DFT results

Q: What does PW91 give for L12 Ni3Si (on the lattice of Ni3Ge)?
A: The largest spin moment on one atom is 0.000 μB, the Poisson's ratio (Hill average) is 0.278, the longitudinal speed of sound in a polycrystal is 5.974 km/s, the transverse speed of sound in a polycrystal is 3.312 km/s and the elastic Debye temperature is 486.8 K.

Q: What does GGA-PBEsol give for Ni3Cu4 in C2/m (+1.5% uniaxial strain along [010], other dimensions held)?
A: The largest spin moment on one atom is 0.129 μB, the energy relative to the unstrained cell is 2.035 meV/atom and the uniaxial stress, positive in tension is 4.447 GPa.

Q: What does GGA-PBEsol give for CeFeSi in P4/nmm?
A: The largest spin moment on one atom is 0.194 μB.

Task: estimate the PW91 result for NaCrSe2 in R-3m (+4.5% shear strain between [0001] and [1-100]).
Answer: largest spin moment on one atom 3.032 μB, energy relative to the unstrained cell 3.461 meV/atom and shear stress 1.196 GPa
As measured, unstrained NaCrSe2 (R-3m) has an ordered moment of 2.36 μB (for Cr, powder neutron diffraction).

Q: What does PBE+U give for EuCu9Zn2 in P63/mmc?
A: The largest spin moment on one atom is 6.710 μB.

Q: What does PBE+U give for GdNi3Sn6 in Pmmn?
A: The largest spin moment on one atom is 6.970 μB.

Task: estimate the r²SCAN result for Cs3VF8 in P63mc.
Answer: largest spin moment on one atom 0.000 μB

Q: What does r²SCAN give for CrNiSiO5 in C2/c?
A: The largest spin moment on one atom is 2.300 μB.

Task: estimate the r²SCAN result for Sr2LuNi3O7 in Pmm2.
Answer: largest spin moment on one atom 1.440 μB

Q: What does r²SCAN give for Na7Ni5AgO10 in Cm?
A: The largest spin moment on one atom is 1.030 μB.

Q: What does PBE+U give for CsCrMo2O8 in P-3m1?
A: The largest spin moment on one atom is 2.870 μB.

Task: estimate the r²SCAN result for CsCoHfO4 in Imm2.
Answer: largest spin moment on one atom 2.910 μB

Q: What does LDA+U give for NiCO3 in R-3c?
A: The largest spin moment on one atom is 1.760 μB.
Experiment gives it an ordered moment of 1.9 μB (for Ni, at 4.5 K, by neutron diffraction, on a powder).

Q: What does GGA-PBE give for Y4MnCuTi2O12 in P-1 (-4.5% biaxial strain in the (001) plane, other dimensions held)?
A: The largest spin moment on one atom is 3.496 μB, the energy relative to the unstrained cell is 63.21 meV/atom and the mean in-plane stress, positive in tension is -21.02 GPa.

Q: What does GGA-PBE give for InVO3 in R32 (remark: doubtful)?
A: The largest spin moment on one atom is 1.511 μB.

Q: What does LDA give for CrN in I4/mmm?
A: The largest spin moment on one atom is 1.920 μB.
In experiments on CrN (orthorhombic, Pnma), the ordered moment is 2.4 μB (for Cr).

Q: What does revTPSS give for Hf2ZrVO8 in Pmm2?
A: The largest spin moment on one atom is 1.048 μB.

Q: What does GGA-PBEsol give for Gd2O2Se in P-3m1?
A: The largest spin moment on one atom is 6.781 μB.

Task: estimate the r²SCAN result for Sb2V2O7 in Imma.
Answer: largest spin moment on one atom 2.680 μB

Q: What does r²SCAN give for CsYNiF6 in Imma?
A: The largest spin moment on one atom is 1.760 μB.

Q: What does LDA give for Ti3Co3Ge2Si in P-62m (-1% biaxial strain in the (0001) plane)?
A: The largest spin moment on one atom is 0.000 μB.

Task: estimate the r²SCAN result for Na2Li2CrO4 in Cmcm.
Answer: largest spin moment on one atom 1.880 μB

Task: estimate the GGA-PBEsol result for La2NiHfO6 in P4/mmm (remark: doubtful).
Answer: largest spin moment on one atom 0.457 μB

Q: What does GGA-PBE give for BaCrO2 in P4/mmm (-3% biaxial strain in the (001) plane, other dimensions held)?
A: The largest spin moment on one atom is 2.571 μB, the energy relative to the unstrained cell is 26.11 meV/atom and the mean in-plane stress, positive in tension is -8.904 GPa.

Q: What does PBE+U give for Gd3Pd2SiAs2 in Cmcm?
A: The largest spin moment on one atom is 6.930 μB.

Q: What does HSE give for ScMnO3 in R-3c?
A: The largest spin moment on one atom is 3.519 μB.
In experiments on ScMnO3 (hexagonal YMnO3 type, P63cm), the ordered moment is 4 μB (for Mn, approximate, neutron diffraction).

Q: What does r²SCAN give for Ag3AuV2O6 in Pc?
A: The largest spin moment on one atom is 1.090 μB.

Task: estimate the PBE+U result for CsMnI3 in P63/mmc (-3.6% biaxial strain in the (0001) plane, other dimensions held).
Answer: largest spin moment on one atom 4.562 μB
As measured, unstrained CsMnI3 (P63/mmc) has an ordered moment of 3.7 μB (powder, for Mn, neutron diffraction).

Task: estimate the PBE+U result for K2Mn2O3 in P21/c.
Answer: largest spin moment on one atom 4.500 μB

Q: What does HSE give for LiFeMn2O6 in R3?
A: The largest spin moment on one atom is 3.899 μB.

Task: estimate the PBE+U result for RbSbV2O7 in P2/c.
Answer: largest spin moment on one atom 1.060 μB

Q: What does mBJ give for BiFeO3 in P4mm (+0.8% biaxial strain in the (001) plane)?
A: The largest spin moment on one atom is 3.987 μB.
Experiment gives unstrained BiFeO3 (rhombohedrally distorted perovskite, R3c) an ordered moment of 4.11 μB (single crystal, for Fe).